Bi2OS2 [Cmc21]; r²SCAN; formation energy from the elements: -0.7 eV/atom
Na3Fe2SbO6 [C2/m]; r²SCAN+U; formation energy from the elements: -1.8 eV/atom
YInO3 [P63/mmc]; r²SCAN; formation energy from the elements: -2.8 eV/atom
orthorhombic PrScO3; r²SCAN; formation energy from the elements: -3.8 eV/atom
AgNbO3 [Cmcm]; r²SCAN; formation energy from the elements: -2.1 eV/atom
CdZnO2 [P-4m2]; r²SCAN; formation energy from the elements: -1.4 eV/atom
chalcopyrite TlCuSe2; r²SCAN; formation energy from the elements: -0.3 eV/atom [experiment: formation enthalpy = -97.91 kJ/mol (298 K, EMF with Cu4RbCl3I2 solid electrolyte)]
La3MoO7 [P212121]; r²SCAN+U; formation energy from the elements: -3.3 eV/atom
BaAu2(SO4)4 [C2/m]; r²SCAN; formation energy from the elements: -1.4 eV/atom
Bi4As2S3 [P-3m1]; r²SCAN+rVV10; formation energy from the elements: -0.2 eV/atom
Ba3Bi2TeO9 [P-3c1]; r²SCAN; formation energy from the elements: -2.1 eV/atom
V3Se4 [C2/m]; r²SCAN; formation energy from the elements: -1.0 eV/atom
HgSnS [P21/m]; r²SCAN+rVV10; formation energy from the elements: -0.3 eV/atom
LiSrN [P42/mmc]; r²SCAN; formation energy from the elements: -0.6 eV/atom
RbAuBr2Cl2 [C2/c]; r²SCAN+rVV10; formation energy from the elements: -1.0 eV/atom
FeVO4·H2O [P-1]; r²SCAN+U; formation energy from the elements: -1.8 eV/atom